DFT results

Experiment gives ZnSc2S4 (Fd-3m) a band gap of 2.1 eV (spinel). According to HSE06+D3, spinel ZnSc<sub>2</sub>S<sub>4</sub> has a calculated minimum direct energy gap of 1.51 eV.
According to optB86b-vdW, Ga<sub>2</sub>Sn<sub>2</sub>S<sub>5</sub> in Pna2<sub>1</sub>, orthorhombic has a calculated minimum direct energy gap of 1.63 eV.
At the B3LYP level, diopside (calcium magnesium metasilicate) shows a calculated minimum direct energy gap of 7.21 eV.
According to r²SCAN0, foordite (tin niobate) (on the r2SCAN structure) has a calculated minimum direct energy gap of 3.51 eV.
According to r²SCAN0, CuHg(SeO<sub>3</sub>)<sub>2</sub> in P2<sub>1</sub>/c, monoclinic has a calculated minimum direct energy gap of 5.15 eV.
When Sm2Mn3Sb4S12 (C2/m) is measured, the optical gap is 1.5 eV. According to B3LYP, Sm<sub>2</sub>Mn<sub>3</sub>Sb<sub>4</sub>S<sub>12</sub> in C2/m, monoclinic (remark: 4f levels left out) has a calculated minimum direct energy gap of 2.77 eV.
According to HSEsol, calcite calcium carbonate has a calculated minimum direct energy gap of 7.34 eV.
At the HSE level, iodine chloride in P2<sub>1</sub>/c, monoclinic (remark: it relaxed far from the starting structure) shows a calculated minimum direct energy gap of 3.17 eV.
At the HSE06+D3 level, corundum-type Mg<sub>4</sub>Ta<sub>2</sub>O<sub>9</sub> shows a calculated minimum direct energy gap of 6.05 eV.
At the HSE06+D3 level, Ba<sub>3</sub>Dy<sub>2</sub>P<sub>4</sub>S<sub>16</sub> in Pbcn, orthorhombic (remark: 4f levels left out) shows a calculated minimum direct energy gap of 3.37 eV.
Measurements on AgBr6Cs2Tl (Fm-3m) find a band gap of 0.95 eV. According to B3LYP, double perovskite AgBr<sub>6</sub>Cs<sub>2</sub>Tl has a calculated minimum direct energy gap of 0.40 eV.
Experiment gives FeSi2 (Cmce) a smallest direct gap of 0.84 eV (β, 298 K, optical measurements). According to LDA, orthorhombic iron disilicide has a calculated minimum direct energy gap of 0.76 eV.
According to r²SCAN with spin-orbit coupling, beta-K2SO4-type barium orthosilicate (on the r2SCAN structure) has a calculated minimum direct energy gap of 5.40 eV.
At the rVV10 level, PbCl2-type thorium(IV) sulfide shows a calculated minimum direct energy gap of 1.10 eV.
According to revPBE, K<sub>2</sub>CuGa<sub>3</sub>Se<sub>6</sub> in C2/c, monoclinic has a calculated minimum direct energy gap of 1.02 eV.
According to HSE06 with spin-orbit coupling, K<sub>3</sub>NaSn<sub>3</sub>Se<sub>8</sub> in P4/nbm, tetragonal (on the r2SCAN+rVV10 structure) has a calculated minimum direct energy gap of 2.29 eV.
As measured, LuN (Fm-3m) has a smallest direct gap of 1.55 eV (optical absorption edge). According to B3LYP, lutetium mononitride in Fm-3m, cubic (on the r2SCAN structure) has a calculated minimum direct energy gap of 2.01 eV.
According to PBE0, Ba<sub>3</sub>ThSe<sub>7</sub> in Imm2, orthorhombic has a calculated minimum direct energy gap of 2.58 eV.
According to G0W0 from r²SCAN, Hg7InS6Cl5 in P-1 (on the r2SCAN+rVV10 structure) has a calculated minimum direct energy gap of 2.82 eV.
According to G0W0 from r²SCAN, plus r²SCAN's shift by spin-orbit coupling, RbBiGeS<sub>4</sub> in P2<sub>1</sub>/c, monoclinic (on the r2SCAN+rVV10 structure) has a calculated minimum direct energy gap of 2.70 eV.
In experiments on CaAlSiN3 (orthorhombic, Cmc21), the band gap is 4.91 eV. At the PBE0 level, CASN in Cc, monoclinic (on the r2SCAN structure) shows a calculated minimum direct energy gap of 5.50 eV.
According to G0W0 from r²SCAN, Li2Mo2O5(SeO3)2 in Pmn21 (on the r2SCAN structure) has a calculated minimum direct energy gap of 4.68 eV.
At the HSE06 with spin-orbit coupling level, B1 lanthanum phosphide (on the r2SCAN+rVV10 structure) shows a calculated minimum direct energy gap of 0.38 eV.
Measurements on K3Ta2AsS11 (Cc) find an optical gap of 2.21 eV (powder, electronic absorption spectroscopy). According to HLE17, K<sub>3</sub>Ta<sub>2</sub>AsS<sub>11</sub> in Cc, monoclinic (on the r2SCAN structure) has a calculated minimum direct energy gap of 2.25 eV.